Calculated properties

Calculations on TiPTe (Immm) with MS0 yield a calculated band gap of 0.00 eV.
Calculations on La2Cu4ZnHg3 (C222) with PBEsol yield a calculated band gap of 0.00 eV.
With LDA, we obtain for Zn2Pb3S3Se2 (R-3m) a calculated band gap of 0.00 eV.
With DD-RSH-CAM, we obtain for MgGeSbAsO8 (Cm) a calculated band gap of 5.18 eV.
With HSE06, we obtain for Ta3Ir2In3 (P-62m) a calculated band gap of 0.00 eV.
Calculations on Hf2ZrTiO8 (Cmm2) with HSE06 yield a calculated band gap of 4.31 eV.
With LDA, we obtain for YMnNiGe2 (F222) a calculated band gap of 0.00 eV.
With TASK, we obtain for GaBNP (Pmc21) a calculated band gap of 1.00 eV.
With HSE06, we obtain for Ba2Mn2FeCoP4 (C222) a calculated band gap of 0.00 eV.
With HSE06, we obtain for Si3C (Pmn2_1) ((100) plane strained biaxially by -1.5%, remaining dimensions unchanged) a calculated band gap of 0.00 eV.
With HSE06, we obtain for SnSi3 (Cm) ((001) plane strained biaxially by +3%, remaining dimensions unchanged) a calculated band gap of 0.89 eV.
With optB88-vdW, we obtain for Ti3S2Se4 (P3m1) ((0001) plane strained biaxially by +1%, remaining dimensions unchanged) a calculated band gap of 0.00 eV.
Calculations on Ti4PbGe (P-6m2) with PBEsol yield a calculated band gap of 0.00 eV.
Calculations on YLu3Zn2In2 (P-4m2) with r²SCAN yield a calculated band gap of 0.00 eV.
With HSE06, we obtain for MgSnSe2 (R-3m) a calculated band gap of 0.71 eV.
With HISS, we obtain for VW2MoSi8 (Cmmm) a calculated band gap of 0.00 eV.
With WC, we obtain for K2WO4 (I-42m) a calculated band gap of 4.67 eV.
Calculations on Be2Cd2ZnHgS6 (Cm) with GW (G0W0 from r²SCAN) yield a calculated band gap of 2.51 eV.
Calculations on rock salt cadmium selenide ((001) plane strained biaxially by +2%, remaining dimensions unchanged) with HSE06 (remark: doubtful) yield a calculated band gap of 0.49 eV. When unstrained CdSe (P63mc) is measured, the band gap is 1.7 eV (300 K).
With DD-RSH-CAM, we obtain for Sr3Se2Te (P-3m1) (in the Ba3Se2Te lattice) a calculated band gap of 3.16 eV.
With DD-r²SCANH, we obtain for WSSe (P-3m1) (-1.6% biaxial strain in the (0001) plane) a calculated band gap of 1.38 eV. Experimentally, WSSe (P3m1) has an optical gap of 1.9 eV (film, 1 layer, 0 K, photoluminescence).
With DD-r²SCANH, we obtain for In2ZrCl6 (P-3m1) a calculated band gap of 4.51 eV.
Calculations on BeMg3Te4 (P-43m) with HSE06 yield a calculated band gap of 3.24 eV.
Calculations on Rb2Sc2F4Br3Cl (I4mm) ((001) plane strained biaxially by -4.5%, remaining dimensions unchanged) with HSE06 yield a calculated band gap of 5.22 eV.
With sX-LDA, we obtain for GeSi2 (I4_1/amd) (-2% [100] uniaxial strain) a calculated band gap of 0.55 eV.
Calculations on zinc blende indium nitride (under biaxial strain of -1.2% in the (001) plane) with r²SCAN yield a calculated band gap of 0.00 eV. When unstrained InN (zincblende, F-43m) is measured, the band gap is 0.61 eV (direct).
With PBEsol, we obtain for Al4N3P (P3m1) (P = 3 GPa) a calculated band gap of 0.00 eV.
With HSE06, we obtain for SrAlSn3 (I4mm) a calculated band gap of 0.00 eV.
Calculations on Cd2HgSeTe2 (Imm2) with HSE06 yield a calculated band gap of 0.85 eV.
With mBJ, we obtain for MgScNO (P4/mmm) (P = 12 GPa) a calculated band gap of 1.86 eV.
With mBEEF, we obtain for Ni2Al3 (I4/mmm) a calculated band gap of 0.00 eV.
Calculations on Mg2ZnCdPt2O8 (Imm2) (-1% uniaxial strain along [010]) with DD-RSH-CAM yield a calculated band gap of 4.00 eV.